{"compound": "Hg5SSe2Te2", "space_group": "R3m", "method": "Stillinger-Weber (force field)", "C44 [GPa]": 15.60}
{"compound": "PbSb2O6-type CaSb2O6", "system": "(11-20) slab, 10.6 Å slab", "method": "HSE06", "ionization potential [eV]": 8.36}
{"compound": "PbTe", "system": "2D sheet", "method": "PBE0@PBE", "E_vac − E_CBM [eV]": 2.79}
{"compound": "Mg2Zn3CdO6", "space_group": "Cm", "method": "PBE", "ΔE_f [eV per atom]": -1.76}
{"compound": "SrMgSe2", "space_group": "R-3m", "system": "neutral Mg interstitial, under -1.5% of biaxial strain in the (0001) plane ({111} on the underlying cubic axes), 28-atom cell, from the pure elements", "method": "LDA", "remark": "doubtful: it includes the strain energy of another functional's geometry", "formation energy [eV]": 2.83}
{"compound": "NiFe", "system": "(110) slab, with a thickness of about 10 Å", "method": "PBEsol", "lattice parameter a [Å]": 3.489, "b-axis lattice constant [Å]": 3.534, "mean NN distance [Å]": 2.446, "separation of the outermost nuclei along the surface normal [Å]": 8.716}
{"compound": "HgZnSeTe", "space_group": "R3m", "system": "neutral Te antisite on the Se site, 28-atom supercell, referenced to the pure elements", "method": "PET-OMat-S (machine-learned potential)", "formation energy [eV]": 0.28}
{"compound": "orthorhombic PtSi", "space_group": "Pnma", "expt.": "formation enthalpy -120 kJ/mol (298.15 K)", "method": "PBEsol", "ΔE_f [eV per atom]": -0.73}
{"compound": "Al2Se3", "space_group": "R3", "system": "Sb-on-Se substitution (site 2 of 4), 1-in-24 replacement", "method": "RPBE", "remark": "doubtful: it includes the strain energy of another functional's geometry", "energy of substitution [eV]": 1.46}
{"compound": "TiSi", "space_group": "Cmmm", "system": "Bi-on-Si substitution, 1-in-16 replacement", "method": "r2SCAN", "energy of substitution [eV]": 1.96}
{"compound": "YNbPd", "system": "(110) slab, with a thickness of about 9 Å", "method": "PBE", "near-Fermi-level density of states (DOS, window half-width ≈ 0.2 eV) [states/eV per atom]": 1.071}
{"compound": "NiAl3", "space_group": "R-3m", "system": "(11-20) slab, 7.1 Å slab", "method": "EAM (force field)", "surface energy σ [J m⁻²]": 1.29}
{"compound": "La3ScO6", "space_group": "R3", "method": "optB88-vdW", "average volume per atom [Å³ per atom]": 15.9}
{"compound": "TaCo3Al2", "space_group": "Pmma", "method": "PBE", "ΔE_f [eV per atom]": -0.44}
{"compound": "FeCoPtNi", "space_group": "Pmmm", "system": "Cu substituting for Co, 25% Cu", "method": "LAK", "near-Fermi-level density of states (DOS, window half-width ≈ 0.4 eV) [states/eV per atom]": 0.434, "spin polarization around the Fermi energy [%]": -47.82, "total magnetization of the cell [μB]": 23.11, "maximum site-projected spin moment [μB]": 3.357}
{"compound": "WMoS3Te", "space_group": "P3m1", "method": "r²SCAN+D3(BJ)", "lattice parameter a [Å]": 3.250, "cell length c [Å]": 12.81}
{"compound": "Y2Sc2In3N7", "space_group": "Imm2", "method": "PET-OMat-S (machine-learned potential)", "average volume per atom [Å³ per atom]": 13.1}
{"compound": "BaCdPF", "space_group": "P4/nmm", "system": "(100) slab, 8.6 Å slab", "method": "PBEsol", "ionization potential [eV]": 3.71}
{"compound": "ordered In1.5Al0.5O3", "space_group": "R3", "system": "neutral In vacancy (site 2 of 3), 40-atom supercell, referenced to the pure elements", "method": "PBEsol", "formation energy [eV]": 8.32}
{"compound": "ordered PbS0.5Se0.5", "space_group": "P4/mmm", "system": "(110) slab, 12.0 Å slab", "method": "r2SCAN", "mean NN distance [Å]": 2.772, "film thickness (nucleus to nucleus) [Å]": 9.118, "separation of the closest pair of atoms [Å]": 2.697}
{"compound": "monoclinic GaAlO3", "system": "(100) slab, 5.9 Å slab", "method": "PBE+D3(BJ)", "remark": "doubtful: it includes the strain energy of another functional's geometry", "surface energy σ [J m⁻²]": 0.89}
{"compound": "InSb-I", "system": "(110) slab, 9.4 Å slab", "method": "PBE+D3", "surface energy σ [J m⁻²]": 0.52}
{"compound": "TiNbSi4", "space_group": "F222", "method": "r2SCAN", "near-Fermi-level density of states (DOS, window half-width ≈ 0.4 eV) [states/eV per atom]": 0.259}
{"compound": "TaVNbTe6", "space_group": "Cm", "method": "MACE-MPA-0 (machine-learned potential)", "ΔE_f [eV per atom]": -0.42}